DFT results

Compound, Symmetry, System, Method, Remark, Result, experimental value
Bi2S3, P-1, "neutral S vacancy (5-fold site), 30-atom cell", DD-r2SCANH, -, calculated widest gap near the Fermi level 0.752 eV; calculated gap between filled and empty levels 0.752 eV, "undoped Bi2S3 (orthorhombic, Pnma): band gap 1.3 eV"
WAlO4, Cmmm, -, LAK, -, density of states within about 0.4 eV of the Fermi level 0.140 states/eV per atom, -
Rh3In3Ga, R-3m, -, LDA (VWN), -, density of states within about 0.4 eV of the Fermi level 0.515 states/eV per atom, -
VGa3, I4/mmm, "(100) facet, 7.4 Å film", PBEsol, -, surface energy 1.66 J/m2, -
V5MoMn4, P4/mmm, "(101) facet, 11.3 Å film", PBEsol, -, surface energy 3.57 J/m2, -
La2Si2O7, C2/m, "N substituting for O (site 1 of 3), 1 in 21", r2SCAN, -, net spin moment of the cell 1 μB; largest spin moment on one atom 0.605 μB, -
ordered NiSe0.5S1.5, P-3m1, "nanosheet, 2 layers", rVV10, -, work function 5.47 eV, -
Mg4STe3, Pmn21, "Sb substituting for Mg (site 3 of 3), 1 in 16", HSE06, -, lattice constant a 8.996 Å; lattice constant b 7.663 Å; lattice constant c 7.242 Å; mean distance from the doped site to its 4 nearest neighbours 3.027 Å; change in volume per atom 1.994 %, -
TaFeGe, Pnma, "(010) facet, 7.6 Å film", PBEsol, -, net moment 0.38 μB/atom, -
chalcopyrite copper thiogallate, -, -, r2SCAN0, -, calculated widest gap near the Fermi level 3.243 eV; calculated gap between filled and empty levels 3.243 eV, band gap 2.44 eV (chalcopyrite)
VNiGa, P-6m2, "(11-20) facet, 4.1 Å film", PBEsol, -, work function 4.76 eV, -
MgYAu2, Fm-3m, -, BLYP, -, density of states within about 0.4 eV of the Fermi level 0.549 states/eV per atom, -
W, Im-3m, "La substituting for W, 12.5% La", BLYP, -, density of states within about 0.4 eV of the Fermi level 0.685 states/eV per atom, -
Sr2Au2Bi, Cmmm, -, PBEsol, -, density of states within about 0.2 eV of the Fermi level 0.272 states/eV per atom, -
ScIr2In, Fm-3m, "Sc(In)^{0}, 32-atom cell", LDA, "doubtful: the average over energy may be far from the value at the Fermi level itself, and can even change the other way", density of states within about 0.4 eV of the Fermi level 0.320 states/eV per atom, -
K2NiF4-type potassium tetrafluorocobaltate(II), -, "(001) facet, 19.6 Å film", LDA, -, net moment 0.43 μB/atom, -